compound & space group & system & theory & remark & result & lab value \\
\hline
Zn3Ni & I4/mmm & - & DFT (r2SCAN) & - & volume 12.6 Å³ per atom & - \\
PdPtGe2Se2 & P21 & - & r2SCAN+rVV10 & without LO-TO splitting & highest zone-center phonon frequency 259 cm⁻¹ & - \\
IrSiAs & Pmn2_1 & - & hybrid DFT (HSE06) & - & calculated least direct gap 0.85 eV; calculated band gap with spin-orbit coupling 0.28 eV & - \\
Zr2BTe & P6_3/mmc & - & DFT-PBEsol & - & resistivity at 300 K of a square wire 8 nm wide 51.6 μΩ cm & - \\
ZnMoO4 & P2/c & - & r2SCAN, of the electrons alone & - & birefringence 0.232; refractive index 2.345 & - \\
UPb2O5 & C2/c & - & DFT (r2SCAN) & - & volume 17.1 Å³ per atom & - \\
Au3TaTe4 & P-43m & - & DFT-PBEsol & - & net magnetic moment 0.00 μB per atom & - \\
ZrK4Te3Se & Pnma & - & hybrid DFT (HSE06) & - & calculated band gap 3.13 eV & - \\
C15 LaPt2 & Fd-3m & - & phonons alone in PBEsol, at 300 K & - & mean free path of electrons at 300 K 9.4 nm & - \\
PtLa2I2 & P-3m1 & - & r2SCAN+rVV10 & - & density 6.84 g/cm³; cohesive energy 4.99 eV/atom; states at Fermi level 0.217 per eV per atom & - \\
Cu2ThGe2 & I4/mmm & - & DFT (r2SCAN) & - & density 9.55 g/cm³; energy above competing phases -48 meV/atom; cohesive energy 4.81 eV/atom; states at Fermi level 0.31 per eV per atom & - \\
In2LiPS2 & I-4m2 & - & r2SCAN+rVV10 & - & calculated Kane energy of the transition across the least direct gap 4.20 eV; calculated height of the onset of absorption above the band gap 0.11 eV & - \\
LiKTe & P4/nmm & carriers: electrons & full matrix elements in PBEsol, on HSE06's bands & - & electron mobility from full matrix elements 110 cm²/(V s) & - \\
Sr2C7P & P-1 & wavelength: 633, thickness: 10 & r2SCAN+rVV10 & - & least plasma energy over polarisations 0.45 eV; ratio of the second-greatest to the greatest of the three principal plasma energies 0.96; width of the clear window above the lowest plasmon 0.00 eV; reflectance at 633 nm 10 %; plasmonic quality −ε1/ε2 at 633 nm 0.00; lightness L* 43 & - \\
HgPbI4 & C2/m & - & DFT (r2SCAN) & - & density-of-states mass of the electrons 0.41 mₑ; electron mass in the lightest direction 0.32 mₑ; electron mass in the heaviest direction 0.62 mₑ; electrons' distance to the next band at their edge 1.87 eV; density-of-states mass of the holes 1.37 mₑ; hole mass in the lightest direction 0.71 mₑ & - \\
Sn3AlZr5 & P6_3/mcm & - & PBEsol, Reuss's bound at 300 K & - & Reuss bulk modulus at 300 K by PBEsol 112.2 GPa & - \\
SrBrCl & P4/nmm & - & hybrid DFT (HSE06) & - & net magnetic moment 0.00 μB per atom & - \\
AlMn4B4 & Immm & - & a learned potential, quasi-harmonic to first order, on a structure that the potential relaxed and DFT didn't & - & mean linear thermal expansion at 300 K by a learned potential 8.4 10⁻⁶/K; mean linear thermal expansion from 300 to 1000 K by a learned potential 10.4 10⁻⁶/K; mean Grüneisen parameter at 300 K by a learned potential 1.57; thermal pressure coefficient at 300 K by a learned potential 5.27 MPa/K; thermal expansion along a at 300 K by a learned potential 6.7 10⁻⁶/K; thermal expansion along b at 300 K by a learned potential 8.4 10⁻⁶/K & - \\
LiAgY2S4 & R-3m & - & hybrid DFT (HSE06) & - & calculated band gap 2.94 eV & - \\
FeHf6Sb2 & P-62m & - & DFT (r2SCAN) & the magnetic order is undecided & net magnetic moment 0.17 μB per atom & - \\
CoSCl & Pmmn & - & r2SCAN+rVV10 & - & density 3.97 g/cm³; energy above competing phases 83 meV/atom; cohesive energy 3.83 eV/atom & - \\
Rh2YbLa2 & Cmmm & - & DFT-PBE & - & formation energy -0.58 eV per atom & - \\
SrAu2Al2 & P4/nmm & - & DFT (r2SCAN) & - & plasma energy in r2SCAN 5.01 eV; resistivity at 300 K of a square wire 8 nm wide in r2SCAN 31.9 μΩ cm; phonon-limited resistivity at 77 K by Ziman's formula in r2SCAN 4.74 μΩ cm; rise of the phonon-limited resistivity with temperature at 300 K in r2SCAN 0.35 % per K; Drude lifetime of the electrons at 300 K in r2SCAN 8.0 fs; ratio of the highest to the lowest resistivity by direction 2.48 & - \\
LiBiC2O6 & R-3 & - & DD-r2SCANH with spin-orbit coupling & - & excess of the least direct gap over the band gap by DD-r2SCANH 0.11 eV & - \\
AcBa4SbTe4 & I4/mmm & - & r2SCAN+rVV10 & - & formation energy -1.97 eV per atom & - \\
HfMg2B6 & P6/mmm & - & r2SCAN+rVV10 & - & width of the hyperbolic range of photon energy 0.00 eV; chroma C* 8; lightness L* 69; redness a* 6; yellowness b* 5; least plasma energy over polarisations 4.24 eV & - \\
Al4TiC4 & I4/m & - & DFT (r2SCAN) & - & formation energy -0.10 eV per atom & - \\
SrBrO4Cl & Cm & - & DFT (r2SCAN) & - & volume 17.0 Å³ per atom & - \\
purple plague (AuAl2) & Fm-3m & - & PBEsol, at 300 K with vibrations & - & volume at 300 K with vibrations by PBEsol 18.23 Å³ per atom & volume 18.00 Å³/atom (diffraction) \\
KMgBi & P4/nmm & - & hybrid DFT (HSE06) & - & density 4.76 g/cm³; energy above competing phases 408 meV/atom & - \\
CuGaSeS & I212121 & - & DFT (r2SCAN) & - & net magnetic moment 0.00 μB per atom & - \\
Zn3PF3 & I4mm & - & r2SCAN+rVV10 & - & density 4.47 g/cm³; energy above competing phases 56 meV/atom; cohesive energy 3.33 eV/atom & - \\